First-principles data

PbSi4C5 (I-4) by GGA-PBEsol -> elastic Debye temperature θD 766.5 K
Ni2Ir3CoSi3 (P3m1) by r²SCAN -> N(E) within ~0.2 eV of EF 0.618 states/eV per atom, spin polarization near the Fermi level -31.28 %, maximum site-projected spin moment 2.206 μB
Cu6S2HCl (C2) by GGA-PBEsol (remark: doubtful) -> hole effective mass (harmonic mean over directions) 0.997 m_0
Fe3Ge (Pm-3m) by GGA-PBEsol -> mass density 8.568 g/cc, nearest-neighbor distance averaged over all atoms 2.544 Å, a 3.597 Å, Ge-site bond length averaged over the 12 nearest neighbours 2.544 Å; vs experiment: a = 3.66 Å (cubic L1_2 (ε1))
ordered PtPdGe0.5Sn0.5 (Pmmm) by PBE+SOC -> N(E) within ~0.2 eV of EF 0.280 states/eV per atom
GeSi2O6 (C222), ε_[010] = +1.5%, uniaxial by GGA-PBE -> cell volume per atom 15.2 Å^3/atom
ordered Ba0.5Sr0.5HfO3 (Fm-3m) by SevenNet-l3i5 (machine-learned potential) -> cell volume per atom 14.5 Å^3/atom
MnSe2 (Pa-3), spin-restricted by LDA -> calculated Eg 0.00 eV
Ni by LAK -> Fermi-level density of states 1.118 states/eV per atom, average Fermi velocity 3.796 10⁵ m/s, spin polarization near the Fermi level -77.31 %, maximum site-projected spin moment 0.843 μB; vs experiment: ordered moment = 0.6 μB (for Ni, reduced to saturation at 0 K)
ordered Hf0.5Ti0.5N (P4/mmm) by GGA-PBE -> bulk modulus 270 GPa
Re2SeTe3 (P3m1) by rev-vdW-DF2 -> N(E) within ~0.2 eV of EF 0.939 states/eV per atom, spin polarization near the Fermi level 11.90 %, maximum site-projected spin moment 0.519 μB
Ti3CN2 (P-3m1), +1% biaxial strain in the (0001) plane by GFN1-xTB (tight binding) -> frequency of the lowest Γ-point optical mode (negative values denote imaginary frequencies) 118.3 1/cm
PdCoGe2 (P21), -3% biaxial strain in (001), no Poisson relaxation by GGA-PBEsol -> nearest-neighbor distance averaged over all atoms 2.382 Å, d_min(Pd–first shell) 2.433 Å, longest Pd–X distance (X = first-shell neighbor) 2.943 Å
HfSnS4 (Imma), -2.25% biaxial strain in the (010) plane, other dimensions held by PBE0@PBE -> calculated Eg 1.56 eV
Nb3Ag2S6Te (Amm2), +3% biaxial strain in (001), no Poisson relaxation by r²SCAN -> N(E) within ~0.4 eV of EF 0.378 states/eV per atom, strain energy 20.87 meV per atom, mean biaxial stress (tension positive) 5.257 GPa
B2NP (P-4m2) by PW91 -> frequency of the lowest Γ-point optical mode (negative values denote imaginary frequencies) 411.9 1/cm